Calculated properties

Hf<sub>2</sub>CSb (space group P6<sub>3</sub>/mmc); SevenNet-l3i5 (machine-learned potential) (remark: doubtful: it relaxed to a cell whose proportions differ from the given one's by over 8%); elastic constant C44: 43.92 GPa; Poisson's ratio (Hill average): 0.339; longitudinal speed of sound in a polycrystal: 4.181 km/s; transverse speed of sound in a polycrystal: 2.063 km/s; elastic Debye temperature: 265.1 K
Ti2RhPtSi2 (space group P-6m2); SevenNet-l3i5 (machine-learned potential) (remark: doubtful: it relaxed to a cell whose proportions differ from the given one's by over 8%); lowest optical phonon at the zone centre (negative if imaginary): -123.5 cm⁻¹
RbCaCO<sub>3</sub>F (space group P-6m2); DFT (LDA); elastic constant C33: 128.9 GPa; elastic constant C44: 20.11 GPa; Poisson's ratio (Hill average): 0.304; longitudinal speed of sound in a polycrystal: 5.553 km/s; transverse speed of sound in a polycrystal: 2.946 km/s; elastic Debye temperature: 406.9 K
Au<sub>4</sub>Si (space group Im-3m); hybrid DFT (HSE06); calculated band gap: 0.00 eV
RhSn<sub>2</sub> (space group I4/mcm), under biaxial strain of +3% in the (110) plane; WC; volume: 20.6 Å³ per atom; vs measured: unstrained RhSn2 (I4/mcm): volume = 19.37 Å³/atom (diffraction)
Hf<sub>2</sub>GaN (space group P6<sub>3</sub>/mmc); DFT (r2SCAN); lattice constant a: 3.204 Å; lattice constant c: 13.84 Å; density: 11.90 g/cm³; mean distance to the nearest neighbour: 2.398 Å
AlZn<sub>3</sub>GaSe<sub>6</sub> (space group R3m), constrained to the ScZn<sub>3</sub>GaSe<sub>6</sub> lattice; PET-OMAD-S+D3(BJ) (machine-learned potential); lowest optical phonon at the zone centre (negative if imaginary): 25.39 cm⁻¹
NiCuSn<sub>4</sub> (space group P4/mmm), shear strain of +2.4% between the [110] and [001] directions; hybrid DFT (HSE06); density of states within about 0.2 eV of the Fermi level: 0.344 states/eV per atom; energy relative to the unstrained cell: 0.918 meV/atom; shear stress: 0.555 GPa